Formula	Symmetry	Functional	Volume per atom [A^3/atom]	measured
SrCd(O2)2	I41/a	HSE06	13.5	-
NaTlMn2O8	I-4	r2SCAN	14.4	-
K$_3$As$_7$	P-3, trigonal	r2SCAN+rVV10	33.6	-
Li$_2$SiP$_2$	I-42d, tetragonal	HSE06	17.4	-
V$_2$Ni$_3$	Immm, orthorhombic	r2SCAN	11.3	-
LaNiAl	P-62m, hexagonal	r2SCAN	20.1	-
MoFe$_3$	P6$_3$/mmc, hexagonal	PBEsol	11.2	-
La$_8$PbC	P-31m, trigonal	r2SCAN	33.3	-
UNi$_2$P$_2$	I4/mmm, tetragonal	PBE	14.2	-
ZrNTe	P4/nmm, tetragonal	r2SCAN+rVV10	21.9	-
CsYHgSe3	Cmcm	PBE	32.8	volume = 30.65 Å³/atom (153 K, diffraction)
BaBeSi	P6$_3$/mmc, hexagonal	r2SCAN	24.4	-
Li2EuBe2Ge2	P63/mmc	r2SCAN+rVV10	16.5	-
Cs$_3$MnTe$_3$	P6$_3$/m, hexagonal	PBE	57.4	-
Rb$_3$(OH)$_3$·2H$_2$O	Pm, monoclinic	PBEsol	13.6	-
LaRh$_3$CuP	P-6m2, hexagonal	r2SCAN	16.3	-